Calculations on a (0001)-oriented surface of D019 WIr₃ (4.4 Å slab) with PET-OMAD-S (machine-learned potential) yield a surface formation energy of 2.58 J m⁻².
Calculations on the (101) surface of rutile MoO2 (space group P42/mnm) (5.2 Å film) with vdW-DF2 yield a net magnetic moment μ of 0.00 Bohr magnetons per atom.
Calculations on a neutral carbon vacancy (next to 4 Ta and 2 Zr) in ZrTa₃C₄ (space group No. 139) (32 atoms per supercell, pure elements as reference) with r2SCAN+D3(BJ)-ATM+SOC (remark: doubtful: it includes the strain energy of another functional's geometry) yield a formation energy of 1.03 eV.
With DFT (PBEsol), we obtain for a (101̄1)-oriented surface of Fe₃Ge₂ (space group No. 166) (4.2 Å slab) a WF of 4.73 eV.
Calculations on a (001) film of NiPt (about 8 Å thick, with Fe for the outermost Ni) with DFT (PBEsol) yield a WF of 5.29 eV.
Calculations on a (001)-oriented surface of Sc₃Zr₂Co₂ (space group No. 12) (7.4 Å slab) with r2SCAN meta-GGA yield a N(E) within ~0.2 eV of EF of 1.187 states/eV per atom.
Calculations on M-yttrium orthotantalate (space group No. 15) with r2SCAN+rVV10 yield an average volume per atom of 12.1 Å³/atom. When YTaO4 (P2/c) is measured, the volume is 12.25 Å³/atom (diffraction).
With vdW-DF3-opt2, we obtain for a (100)-oriented surface of Zr₂AgAl₂ (space group No. 127) (9.9 Å slab) a WF of 3.97 eV.